According to DFT (PBE), delafossite ScCuO2 in #166 (-1.2% [0001] uniaxial strain) has a calculated lowest direct band-gap energy E_dir of 2.236 eV. In the lab, unstrained ScCuO2 (3-layer polytype, R-3m) shows an optical gap of 3.88 eV (powder, UV-vis absorption spectra).

According to PET-OMat-S+D3(BJ) (machine-learned potential), W3MoSe4Te4 in Pmm2 (+1.5% biaxial strain in the (010) plane) has a strain energy per atom of 5.233 meV atom⁻¹ and a ⟨σ∥⟩ (tension positive) of 2.453 GPa.

At the HSE06 hybrid DFT level, rhombohedral BaSrHf2O6 in #160 (in the unit cell of BaSrTi2O6) shows a calculated lowest direct band-gap energy E_dir of 5.482 eV.

At the DFT (PBEsol) level, Ca4PSbO in I4mm shows a density ρ of 3.365 g/cm^3, a mean distance to the closest neighbouring atom of 2.565 Å, a unit-cell parameter a of 4.523 Å, a lattice parameter c of 15.87 Å and a mean distance between the phosphorus site and the 9 closest atoms of 3.100 Å.

According to DFT (PBEsol), trigonal Sc2GaN3 in #164 has a frequency of the lowest Γ-point optical mode (negative values denote imaginary frequencies) of 118.6 cm⁻¹, an average electronic part of the relative permittivity of 9.704 and an isotropically averaged refractive index n(λ → ∞) of 3.115.

According to rigid-ion Morse (force field), CaMnSnO4 in Imma has a modulus of rigidity (Hill average) of 31.22 GPa and a Hill Young's modulus EH of 85.94 GPa.

At the PET-OMat-S (machine-learned potential) level, cubic PbTiO3 in #221 shows a frequency of the lowest Γ-point optical mode (negative values denote imaginary frequencies) of -191.8 cm⁻¹.

At the DFT (PBE) level, monoclinic Hf2SiN4 in #9 (in the unit cell of Ge2SiN4) shows a calculated lowest direct band-gap energy E_dir of 0.813 eV.

At the MACE-MPA-0 (machine-learned potential) level, orthorhombic FeCoPt2 in #65 shows a formation enthalpy of -0.16 eV/atom.

At the optB88-vdW level, rhombohedral AsBiSe2Te in #160 shows a directional harmonic mean hole mass ⟨1/mh*⟩⁻¹ of 0.297 m_0.

According to r2SCAN meta-GGA, TiCuAl in P3m1 has a formation enthalpy of -0.06 eV/atom.

According to MACE-MPA-0 (machine-learned potential), rhombohedral ordered Sn0.5Ge0.5 in #160 has a mean atomic volume of 29.4 Å^3/atom.

At the PBE+D3(BJ) level, monoclinic NbPt3S6Se2 in #10 (under biaxial strain of -2% in the (100) plane) shows a maximum first-shell Nb–neighbour separation r_max of 2.479 Å and an out-of-plane strain normal to (100) of 2.650 %.

According to DFT (PBE), rutile WO2 has a single-crystal elastic constant C33 of 505.4 GPa, a single-crystal elastic constant C44 of 150.4 GPa and a VRH Poisson's ratio of 0.276.

At the GFN1-xTB (tight binding) level, tetragonal Ti2CN in #123 (under biaxial strain of +3% in the (001) plane) shows a mean atomic volume of 9.9 Å^3/atom.

According to DFT (PBE), tetragonal Ta4NBr in #99 has a formation enthalpy of -0.29 eV/atom.